Computed values

Compound & Space group & System & Functional & Remark & Result & experimental value \\
\hline
β-tridymite SiO₂ & - & uniaxial strain ∥ [0001]: -0.8% & RPBE & - & E_strain 0.702 meV/atom; applied uniaxial stress (σ > 0 for tension) -1.558 GPa & - \\
NbLu₃O₇ & No. 63 & - & HSE06@PBE & - & calculated minimum direct band gap 4.854 eV & NbLu3O7 (alloy, Fm-3m): band gap 3.8 eV (absorption edge in optical transmission) \\
InGa2P3 & Imm2 & at 2 GPa & PET-OMAD-S (machine-learned potential) & - & V/N 21 A^3/atom & - \\
SiC & P-6m2 & - & PBEsol & - & DOS near EF (about ±0.2 eV) 0.291 states/eV per atom; avg. Fermi velocity vF 10.81 10⁵ m/s; structural energy difference relative to the R3m form 1239 meV/atom & - \\
ordered Hf₀.₅Ti₀.₅VO₄ & No. 35 & under biaxial strain of -2% in the (010) plane & r2SCAN & - & V/N 10 A^3/atom & - \\
AlCl3 & C2/m & +1.5% biaxial strain in the (001) plane & PBE & - & calculated band gap 5.1 eV & - \\
Ba2ZrSnO6 & P4/mmm & - & r2SCAN0 & - & calculated band gap 5.9 eV & BaZr0.5Sn0.5O3 (alloy, Pm-3m): band gap 4.2 eV (UV-vis diffuse reflectance at room temperature) \\
NiSr₂AsO₆ & No. 225 & - & r2SCAN & - & maximum local spin moment 1.810 μB & - \\
ordered GeS₀.₅Te₀.₅ & No. 6 & under biaxial strain of +1.6% in the (100) plane & PBE & - & lattice parameter a 4.338 Å; unit cell dimension b 4.068 Å; lattice parameter c 6.116 Å; calculated density 4.722 g/cm^3; avg. NN distance rNN 2.562 Å; shortest Te nearest-neighbour distance 2.849 Å & - \\
Ge₃Hf₃N₈ & No. 174 & under biaxial strain of -2% in the (0001) plane & r2SCAN & - & reciprocal of the direction-averaged inverse hole effective mass 1.552 m0; E_strain 10.22 meV/atom; average in-plane normal stress (+ tensile, − compressive) -5.271 GPa & - \\
NbTaSe₅ & No. 107 & - & r2SCAN & - & DOS near EF (about ±0.2 eV) 0.480 states/eV per atom & - \\
Sr4RhTaO8 & C2/m & - & MACE-MPA-0 (machine-learned potential) & - & V/N 15 A^3/atom & - \\
SnAg₂Te₃ & No. 9 & - & PBEsol & - & calculated density 6.140 g/cm^3; avg. NN distance rNN 2.733 Å; lattice parameter a 7.762 Å; unit cell dimension b 13.54 Å; lattice parameter c 7.812 Å; β (conventional cell) 109.1 degrees & - \\
InGaBSb3 & Cm & -1% uniaxial strain along [010] & PBE & - & lattice parameter a 22.93 Å; unit cell dimension b 4.155 Å; lattice parameter c 6.892 Å; calculated density 5.671 g/cm^3; avg. NN distance rNN 2.518 Å; shortest In nearest-neighbour distance 2.772 Å & - \\
cubic perovskite TiSrO₃ & - & pressurized to 5 GPa & PBEsol & - & conduction-band effective mass 0.52 m0 & TiSrO3 (Pm-3m): electron mass 1.5 mₑ (a cyclotron mass, at a low temperature, by quantum oscillations, on electron-doped single crystals) \\
CdTeMoO₆ & No. 113 & under biaxial strain of +1% in the (001) plane & PBE+D3(BJ) & - & E_strain 1.467 meV/atom; average in-plane normal stress (+ tensile, − compressive) 1.636 GPa & - \\
HfTaCN & No. 156 & - & PET-OMat-S (machine-learned potential) & - & V/N 12 A^3/atom & - \\
Mn₂Sb₂O₅ & No. 164 & - & rev-vdW-DF2 & doubtful & DOS near EF (about ±0.2 eV) 0.120 states/eV per atom; spin polarization around the Fermi energy 67.94 % & - \\
HfN & No. 216 & - & PBE & doubtful: it includes the strain energy of another functional's geometry & E_form -1.4 eV atom⁻¹ & HfN (Fm-3m): formation enthalpy -369.3 kJ/mol (298 K) \\
Cu₂NiIr & No. 25 & - & PBEsol & doubtful: it includes the strain energy of another functional's geometry & E_form 0.1 eV atom⁻¹ & - \\
WNiO₄ & No. 65 & alternating spin-up and spin-down (110) planes & LDA & - & net magnetic moment μ 0.0 μ_B/atom & - \\
4H-RuBaO₃ & - & under biaxial strain of -1.5% in the (0001) plane & PBEsol & - & lattice parameter a 5.618 Å; lattice parameter c 9.544 Å; calculated density 7.293 g/cm^3; avg. NN distance rNN 2.145 Å; shortest O nearest-neighbour distance 1.973 Å; first-shell O bond distance (max.) 1.988 Å & unstrained RuBaO3 (4H, P63/mmc): a = 5.73, c = 9.5 Å (ceramic) \\
ErNi4Ag & F-43m & -0.5% biaxial strain in the (001) plane & PBEsol & - & calculated density 10.56 g/cm^3; avg. NN distance rNN 2.544 Å; shortest Ag nearest-neighbour distance 2.829 Å; first-shell Ag bond distance (max.) 2.964 Å; out-of-plane strain ε⊥ for the (001) orientation 0.615 % & - \\
PbSn & I-4m2 & - & LDA (VWN) & - & DOS near EF (about ±0.2 eV) 0.587 states/eV per atom; avg. Fermi velocity vF 11.73 10⁵ m/s & - \\